Crystal & Space group & System & Functional & Remark & Result & lab value \\
\hline
hexagonal intermetallic Zr₅Pt₃(10-12) slab & P6₃/mcm, No. 193 & - & DFT (r2SCAN) & - & electron work function 3.89 eV & - \\
hexagonal PbY₄N₃ (lead yttrium nitride) & P6₃/mmc, No. 194 & (10-12) surface plane & DFT (r2SCAN) & - & electron work function 2.89 eV & - \\
tetragonal ordered Hf₀.₇₅Ti₀.₂₅O₂(100) slab & I-42m, No. 121 & - & DFT (r2SCAN) & - & surface energy 1.57 J/m² & - \\
monoclinic ordered Hf₀.₅Ti₀.₅Se₂ & P2/m, No. 10 & - & optB86b-vdW & - & magnetization M 0.00 μB/atom & - \\
Mg2HgZn2Se5 & I-4m2 & - & r²SCAN+rVV10 & - & formation energy per atom -0.94 eV per atom & - \\
rhombohedral SbSiTe₃ & R-3, No. 148 & - & DD-r²SCANH with spin-orbit coupling & - & theoretical band gap 0.68 eV & band gap = 0.6 eV (powder, optical absorption edge) \\
BaGdAgTe3 & Cmcm & - & DFT (r2SCAN) & the magnetic order is undecided & magnetization M 0.00 μB/atom & - \\
bridgmanite (MgO₃Si) & Pnma, No. 62 & (120) surface plane & DFT (r2SCAN) & - & surface energy 1.14 J/m² & - \\
NP-LaPdSn(210) slab & - & - & r²SCAN+rVV10 & - & electron work function 3.34 eV & - \\
L-FMg₂N & - & - & DFT (r2SCAN) & - & rigidity modulus 79 GPa; elastic modulus (E) 192 GPa & - \\
Sc11Co4In9 & Cmmm & - & r²SCAN+rVV10 & - & average volume per atom 19.8 Å3/atom & - \\
tetragonal intermetallic ThGa₂ & I4₁/amd, No. 141 & elements: metals & DFT-PBEsol & - & ΔE for the lowest-energy site swap of two unlike atoms 5.13 eV & - \\
monoclinic Ba₂GeSb₂ & P2₁/c, No. 14 & - & r²SCAN+rVV10 & - & density 5.41 g cm⁻³; formation energy with respect to competing phases -4 meV per atom; crystal binding energy relative to isolated atoms 3.80 eV per atom & - \\
tetragonal CuHg₂AlTe₄ (copper mercury aluminum telluride) & I-4, No. 82 & - & r²SCAN+rVV10 & - & formation energy per atom -0.28 eV per atom & - \\
orthorhombic Ba₂La₂O₅ (barium lanthanum oxide) & Pnma, No. 62 & - & hybrid DFT (HSE06) & - & theoretical direct band gap 3.96 eV & - \\
tetragonal Cl₂K₂ORb₂ & I4/mmm, No. 139 & - & r²SCAN+rVV10 & - & magnetization M 0.00 μB/atom & - \\
Ir2Al3 & P-3m1 & (01-11) surface & DFT (r2SCAN) & - & surface energy 1.61 J/m² & - \\
tetragonal intermetallic CeNi₂Sn₂(102) slab & P4/nmm, No. 129 & - & DFT (r2SCAN) & - & electron work function 3.99 eV & - \\
rhombohedral ordered Ge₀.₇₅Si₀.₂₅Te & R3m, No. 160 & - & hybrid DFT (HSE06) & - & theoretical band gap 0.43 eV & - \\
orthorhombic intermetallic Ni₃Pt & Pmmm, No. 47 & - & DFT (r2SCAN) & - & formation energy per atom -0.06 eV per atom & - \\
monoclinic BC₂CsF₈ & P2₁/m, No. 11 & - & hybrid DFT (HSE06) & - & theoretical band gap 8.36 eV & - \\
Tb2CBr2 & R-3m & - & r²SCAN+D4 & - & density 6.73 g cm⁻³; formation energy with respect to competing phases -13 meV per atom & - \\
tetragonal CaLa₂Se₄ (calcium lanthanum selenide) & I-42d, No. 122 & - & hybrid DFT (HSE06) & - & theoretical direct band gap 2.60 eV; theoretical E_g (with SOC) 2.44 eV & - \\
orthorhombic intermetallic Sc₁₂Cu₅Sn & Immm, No. 71 & - & DFT (r2SCAN) & the magnetic order is undecided & maximum on-site magnetic moment 0.06 μ_B; magnetization 0.02 T; absolute spin polarisation at the Fermi level 4 %; ferromagnetic stabilization energy relative to the lowest competing magnetic order 3 meV per magnetic atom & - \\
monoclinic PdS₃Si & C2/m, No. 12 & - & hybrid DFT (HSE06) & - & theoretical band gap 2.33 eV & - \\
orthorhombic HfPtSi (hafnium platinum silicide) & Pnma, No. 62 & (101) surface plane & DFT (r2SCAN) & - & electron work function 3.95 eV & - \\
cochromite (CoCr₂O₄) & - & - & r²SCAN+U & - & stabilization energy of the lowest collinear or noncollinear state relative to the ferromagnet 50 meV per magnetic atom & - \\
chalcopyrite MgSnAs2 & I-42d & elements: metals & r²SCAN+rVV10 & - & ΔE for the lowest-energy site swap of two unlike atoms 0.79 eV & - \\
rhombohedral OPSmZn & R-3m, No. 166 & - & hybrid DFT (HSE06) & 4f levels left out & theoretical direct band gap 2.18 eV; theoretical E_g (with SOC) 1.99 eV & - \\
Mn5Fe3 & Cmmm & (100) surface & DFT (r2SCAN) & - & surface energy 2.13 J/m² & - \\
tetragonal KSrTa₂O₆ (potassium strontium tantalum oxide) & P4/mmm, No. 123 & - & r²SCAN+rVV10 & - & bulk modulus K 210 GPa & - \\
rhombohedral Mn₇F₁₆ (manganese fluoride) & R-3, No. 148 & - & r²SCAN+U & - & elongation of the Wulff shape 1.39; Wulff shape flatness 1; area fraction of the dominant facet family in the Wulff shape 81 %; area-averaged γ of the equilibrium crystal shape (ECS) 0.44 J/m²; E_form (5 nm NP) -2.812 eV per atom; ECS sphericity 0.861 & - \\